C14 Laves phase TiFe2: theory against experiment

Lattice constant c: measured: 7.831 Å (MgZn2 type (C14), X-ray diffraction); 7.815 Å (polycrystal, minor phase in as-cast NdFe11Ti ingot, XRD Rietveld) | calculated: DFT-PBE 7.776 Å; DFT (LDA) 7.553 Å; DFT-PBEsol 7.628 Å
Volume: measured: 12.89 Å³/atom (diffraction); 13.00 Å³/atom (diffraction) | calculated: DFT (LDA) 11.47 Å³/atom; PET-OMat-S (machine-learned potential) 12.67 Å³/atom; DFT-PBE 12.74 Å³/atom; EAM (force field) 13.27 Å³/atom; DFT-r2SCAN 13.3 Å³/atom; MACE-MPA-0 (machine-learned potential) 12.9 Å³/atom; DFT-PBEsol 11.82 Å³/atom; SevenNet-l3i5 (machine-learned potential) 12.52 Å³/atom
Bulk modulus: measured: 193 GPa (powder, energy-dispersive XRD in diamond anvil cell) | calculated: DFT-r2SCAN 146 GPa
Formation energy: measured: -81.6 kJ/mol, or -0.282 eV per atom (formation enthalpy, at 298 K, by solution calorimetry); -87.4 kJ/mol, or -0.302 eV/atom (formation enthalpy); -81.6 kJ/mol, or -0.2819 eV/atom (formation enthalpy, 298 K, solution calorimetry in liquid Al) | calculated: DFT-PBE -0.295 eV/atom; PET-OMat-S (machine-learned potential) -0.292 eV/atom; DFT-PBEsol -0.336 eV/atom; DFT-r2SCAN -0.211 eV/atom; SevenNet-l3i5 (machine-learned potential) -0.335 eV/atom
Lattice constant a: measured: 4.77 Å (MgZn2 type (C14)); 4.787 Å (polycrystal, minor phase in as-cast NdFe11Ti ingot, XRD Rietveld); 4.796 Å (diffraction); 4.81 Å (MgZn2 type (C14), 37 at.% Ti) | calculated: DFT-PBE 4.783 Å; DFT-PBEsol 4.635 Å; DFT (LDA) 4.587 Å